| Compound | Symmetry | Case | Functional | Remark | Result | expt. |
|---|---|---|---|---|---|---|
| copper molybdate-III | P-1 | under biaxial strain of -1.5% in the (010) plane | DFT-LDA | not the ground state | calculated band gap E<sub>g</sub> 0.00 eV | - |
| PtRhRuV | Pmmm | - | optB88-vdW | - | enthalpy of formation -0.37 eV atom⁻¹ | - |
| Cd<sub>2</sub>GeSiAs<sub>4</sub> | I-4 | - | PET-MAD-S 1.6 (machine-learned potential) | - | average volume per atom 24.6 Å³/atom | - |
| Al<sub>4</sub>InSb<sub>3</sub>As<sub>2</sub> | R3m | - | SevenNet-0 (machine-learned potential) | - | average volume per atom 28.7 Å³/atom | - |
| AgS<sub>2</sub> | Pa-3 | - | DFT-LDA | - | density of electronic states g(E) within roughly 0.4 eV on either side of the Fermi level 0.446 states/eV per atom | - |
| BeGeSb<sub>2</sub> | I-42d | - | optPBE-vdW | - | enthalpy of formation 0.03 eV atom⁻¹ | - |
| Sr<sub>2</sub>STe | P4/mmm | in the unit cell of Ba<sub>2</sub>STe | HSE | - | calculated lowest direct bandgap 3.075 eV | - |
| SnBr2I2 | C2/c | - | HSE06+D3(BJ) | - | calculated lowest direct bandgap 3.082 eV; modulus of rigidity (Hill average) 5.41 GPa; polycrystalline Young's modulus (Hill) 13.42 GPa; ν<sub>H</sub> 0.240 | - |
| MgO | Fm-3m | +1% uniaxial strain along [111] | GGA-PBEsol | without LO-TO splitting | highest Γ-point phonon frequency 380 1/cm | unstrained MgO (rocksalt, Fm-3m): highest zone-centre phonon 401 cm⁻¹ (powder, IR absorption) |
| CdNaCsS<sub>2</sub> | I-4m2 | - | BLYP | - | harmonic average of the effective mass of holes over crystal directions 0.982 m₀ | - |
| Re<sub>3</sub>S<sub>2</sub>SeTe<sub>3</sub> | Cm | at 6 gigapascals | DFT-LDA | - | density of electronic states g(E) within roughly 0.2 eV on either side of the Fermi level 0.437 states/eV per atom | - |
| YSc4AlN6 | P-3m1 | - | HSE | - | calculated lowest direct bandgap 2.077 eV | - |
| KCsTeBr<sub>4</sub>I<sub>2</sub> | I-4m2 | - | LAK | - | electron effective mass 0.35 m₀ | - |
| HfGeN<sub>2</sub>O | I4mm | - | GGA-PBEsol | - | average volume per atom 15.2 Å³/atom | - |
| Al<sub>4</sub>NP<sub>2</sub>As | P-4m2 | - | PET-MAD-S 1.6 (machine-learned potential) | - | average volume per atom 17.9 Å³/atom | - |
| RuCuGa2 | P4/mmm | - | PET-MAD-S 1.6 (machine-learned potential) | without LO-TO splitting | highest Γ-point phonon frequency 239 1/cm | - |